Compound, Space group, Case, Theory, Remark, Result, experiment
VTiPb2O6, P4/mmm, -, PET-OMat-S (machine-learned potential), -, shear modulus (Hill average) 56.11 GPa; Young's modulus (Hill average) 151.2 GPa; elastic constant C11 219.9 GPa; elastic constant C12 105.8 GPa; elastic constant C13 160.7 GPa; elastic constant C33 206.8 GPa, -
niobium(III) nitride (NbN), Fm-3m, on the lattice of ZrN, PET-OMAD-S (machine-learned potential), -, shear modulus (Hill average) 90.21 GPa; Young's modulus (Hill average) 232.6 GPa; elastic constant C11 331.0 GPa; elastic constant C12 110.2 GPa; elastic constant C44 78.80 GPa; Poisson's ratio (Hill average) 0.289, "unstrained NbN (Fm-3m): shear modulus 165 GPa (Voigt average of elastic constants measured by neutron scattering), C11 608 GPa (295 K, neutron scattering), C12 134 GPa (295 K, neutron scattering), C44 117 GPa (295 K, neutron scattering), Poisson's ratio 0.26 (sound velocity); unstrained NbN (cubic, Fm-3m): Young's modulus 360 GPa (298 K)"
In3PAs2, I-4m2, -, GFN1-xTB (tight binding), -, shear modulus (Hill average) 16.88 GPa; Young's modulus (Hill average) 46.10 GPa; elastic constant C11 84.17 GPa; elastic constant C12 37.79 GPa; elastic constant C13 49.67 GPa; elastic constant C33 72.98 GPa, -
SnPbSi6, R3m, -, DFT-PBE, -, shear modulus (Hill average) 43.02 GPa; Young's modulus (Hill average) 105.9 GPa; elastic constant C11 130.2 GPa; elastic constant C12 38.56 GPa; elastic constant C13 30.51 GPa; elastic constant C33 129.7 GPa, -
ordered Sc0.5Ga0.5N, P3m1, -, PET-MAD-S 1.6 (machine-learned potential), -, shear modulus (Hill average) 61.44 GPa; Young's modulus (Hill average) 162.7 GPa; elastic constant C11 251.8 GPa; elastic constant C12 111.3 GPa; elastic constant C13 115.6 GPa; elastic constant C33 204.1 GPa, -
bcc elemental magnesium, -, -, MEAM (force field), -, shear modulus (Hill average) 18.68 GPa; Young's modulus (Hill average) 48.06 GPa; elastic constant C11 46.78 GPa; elastic constant C12 32.86 GPa; elastic constant C44 35.25 GPa, "Mg (P63/mmc): shear modulus 17 GPa (298 K, annealed); Mg (hcp, P63/mmc): Young's modulus 44.8 GPa"
Pd6AlBBi, P-6, -, PET-OMat-S (machine-learned potential), -, shear modulus (Hill average) 30.03 GPa; Young's modulus (Hill average) 83.85 GPa; elastic constant C11 159.6 GPa; elastic constant C12 119.3 GPa; elastic constant C13 120.3 GPa; elastic constant C33 175.8 GPa, -
Cd3Hg4S4Se3, R3m, -, SevenNet-l3i5+D3(BJ) (machine-learned potential), -, shear modulus (Hill average) 12.12 GPa; Young's modulus (Hill average) 33.79 GPa; elastic constant C11 73.52 GPa; elastic constant C12 45.04 GPa; elastic constant C13 40.78 GPa; elastic constant C33 77.45 GPa, -
monoclinic TaBiBa2O6, -, -, DFT-PBEsol, -, shear modulus (Hill average) 45.25 GPa; Young's modulus (Hill average) 122.0 GPa; Poisson's ratio (Hill average) 0.349; longitudinal speed of sound in a polycrystal 4.891 km/s; transverse speed of sound in a polycrystal 2.358 km/s, -
BaCa3O4, C2/m, -, MACE-MPA-0 (machine-learned potential), -, shear modulus (Hill average) 51.92 GPa; Young's modulus (Hill average) 128.7 GPa; Poisson's ratio (Hill average) 0.240; longitudinal speed of sound in a polycrystal 6.054 km/s; transverse speed of sound in a polycrystal 3.543 km/s; elastic Debye temperature 462.9 K, -
zirconium(IV) selenide (ZrSe2), P-3m1, -, SevenNet-l3i5+D3(BJ) (machine-learned potential), -, shear modulus (Hill average) 20.62 GPa; Young's modulus (Hill average) 52.27 GPa; elastic constant C11 95.45 GPa; elastic constant C12 29.23 GPa; elastic constant C13 16.99 GPa; elastic constant C33 45.93 GPa, -
ordered Ta1.5Nb1.5Sn, R32, -, MACE-MPA-0 (machine-learned potential), -, shear modulus (Hill average) 63.97 GPa; Young's modulus (Hill average) 168.8 GPa; elastic constant C11 236.1 GPa; elastic constant C12 108.7 GPa; elastic constant C13 119.2 GPa; elastic constant C33 232.0 GPa, -
NbTi3C4, P-43m, -, PET-OMat-S (machine-learned potential), -, shear modulus (Hill average) 51.55 GPa; Young's modulus (Hill average) 139.9 GPa; elastic constant C11 210.8 GPa; elastic constant C12 139.8 GPa; elastic constant C44 66.22 GPa, "Ti0.75Nb0.25C (alloy, Fm-3m): Young's modulus 497 GPa (nanoindentation)"
Ga5P3Sb2, R3m, -, PET-MAD-S 1.6+D3(BJ) (machine-learned potential), -, shear modulus (Hill average) 39.78 GPa; Young's modulus (Hill average) 99.50 GPa; elastic constant C11 122.5 GPa; elastic constant C12 37.99 GPa; elastic constant C13 33.77 GPa; elastic constant C33 143.5 GPa, -
KCsS, F-43m, -, r²SCAN+D4, -, shear modulus (Hill average) 4.87 GPa; Young's modulus (Hill average) 13.36 GPa; elastic constant C11 28.84 GPa; elastic constant C12 11.62 GPa; elastic constant C44 3.26 GPa, -
Co3Mn, Pm-3m, -, MEAM (force field), -, shear modulus (Hill average) 73.25 GPa; Young's modulus (Hill average) 194.7 GPa; elastic constant C11 260.2 GPa; elastic constant C12 154.9 GPa; elastic constant C44 91.41 GPa; Poisson's ratio (Hill average) 0.329, -
SnAu2Te3, Imm2, -, PET-MAD-S 1.6 (machine-learned potential), -, shear modulus (Hill average) 11.80 GPa; Young's modulus (Hill average) 32.79 GPa, -
Al2AsBi, P3m1, -, DFT (LDA), doubtful, shear modulus (Hill average) 29.00 GPa; Young's modulus (Hill average) 74.49 GPa; elastic constant C11 98.21 GPa; elastic constant C12 45.20 GPa; elastic constant C13 27.21 GPa; elastic constant C33 121.9 GPa, -
Al2PtRh, P4/mmm, -, SevenNet-0 (machine-learned potential), doubtful: it relaxed to a cell whose proportions differ from the given one's by over 8%, shear modulus (Hill average) 28.40 GPa; Young's modulus (Hill average) 81.46 GPa; elastic constant C11 224.1 GPa; elastic constant C12 198.2 GPa; elastic constant C13 197.3 GPa; elastic constant C33 227.7 GPa, -
cubic SrZrO3, Pm-3m, -, DFT-PBE, -, shear modulus (Hill average) 89.78 GPa; Young's modulus (Hill average) 225.3 GPa; elastic constant C11 313.1 GPa; elastic constant C12 73.29 GPa; elastic constant C44 73.88 GPa, "SrZrO3 (perovskite, Pnma): Young's modulus 170 GPa"
Cd6TeS2Se3, C2, -, PET-OMAD-S (machine-learned potential), -, shear modulus (Hill average) 15.63 GPa; Young's modulus (Hill average) 42.61 GPa; Poisson's ratio (Hill average) 0.363; longitudinal speed of sound in a polycrystal 3.642 km/s; transverse speed of sound in a polycrystal 1.688 km/s; elastic Debye temperature 186.8 K, -
Sn2ZnCuO6, R3, -, MACE-MPA-0 (machine-learned potential), -, shear modulus (Hill average) 48.10 GPa; Young's modulus (Hill average) 131.9 GPa; elastic constant C11 259.2 GPa; elastic constant C12 153.3 GPa; elastic constant C13 120.5 GPa; elastic constant C33 232.7 GPa, -
Ag5La, P6/mmm, -, MACE-MPA-0 (machine-learned potential), -, shear modulus (Hill average) 26.23 GPa; Young's modulus (Hill average) 69.54 GPa; elastic constant C11 103.8 GPa; elastic constant C12 50.33 GPa; elastic constant C13 43.63 GPa; elastic constant C33 114.8 GPa, -
CoAgK2F6, Fm-3m, -, SevenNet-0 (machine-learned potential), -, shear modulus (Hill average) 9.71 GPa; Young's modulus (Hill average) 27.06 GPa; elastic constant C11 70.06 GPa; elastic constant C12 28.15 GPa; elastic constant C44 5.47 GPa, -
Ga2AlSb3, P3m1, -, DFT-PBEsol, -, shear modulus (Hill average) 30.36 GPa; Young's modulus (Hill average) 76.37 GPa; elastic constant C11 98.34 GPa; elastic constant C12 32.76 GPa; elastic constant C13 26.58 GPa, -
Ga4P2AsSb, R3m, on the lattice of In4P2AsSb, MACE-MPA-0 (machine-learned potential), -, shear modulus (Hill average) 23.18 GPa; Young's modulus (Hill average) 46.98 GPa; elastic constant C11 53.26 GPa; elastic constant C12 4.44 GPa; elastic constant C13 -1.83 GPa; elastic constant C33 39.49 GPa, -
ordered CdSe0.5S0.5, P-4m2, -, rev-vdW-DF2, -, shear modulus (Hill average) 14.45 GPa; Young's modulus (Hill average) 39.63 GPa; elastic constant C11 75.86 GPa; elastic constant C12 32.63 GPa; elastic constant C13 46.00 GPa, -
MnFePtNi, Cmmm, -, PET-OMat-S (machine-learned potential), -, shear modulus (Hill average) 104.0 GPa; Young's modulus (Hill average) 207.5 GPa; Poisson's ratio (Hill average) -0.002; longitudinal speed of sound in a polycrystal 4.077 km/s; transverse speed of sound in a polycrystal 2.885 km/s; elastic Debye temperature 405.4 K, -
SnRuBa2O6, P4/mmm, -, MACE-MPA-0 (machine-learned potential), -, shear modulus (Hill average) 70.86 GPa; Young's modulus (Hill average) 181.4 GPa; elastic constant C11 230.0 GPa; elastic constant C12 82.96 GPa; elastic constant C13 95.11 GPa; elastic constant C33 229.0 GPa, -
mercury difluoride (HgF2), Fm-3m, -, MACE-MPA-0 (machine-learned potential), -, shear modulus (Hill average) 12.47 GPa; Young's modulus (Hill average) 35.82 GPa; elastic constant C11 139.2 GPa; elastic constant C12 72.39 GPa; elastic constant C44 5.50 GPa, -
La2ScGaO6, P21/c, on the lattice of La2ScInO6, MACE-MPA-0 (machine-learned potential), -, shear modulus (Hill average) 53.48 GPa; Young's modulus (Hill average) 136.5 GPa, -
Na6SbBi, P-6m2, -, DFT-PBEsol, -, shear modulus (Hill average) 11.94 GPa; Young's modulus (Hill average) 29.65 GPa; elastic constant C11 40.93 GPa; elastic constant C12 14.96 GPa; elastic constant C13 3.94 GPa; elastic constant C33 45.01 GPa, -